| crystal | symmetry | method | atomic volume [A^3/atom] | experiment |
|---|---|---|---|---|
| AlAsO₄ | P2₁ | DFT-r2SCAN | 16.4 | AlAsO4 (P3121): volume 13.61 Å³/atom (173 K, diffraction) |
| AgAu7CuSn2 | Cm | HSEsol | 18.1 | - |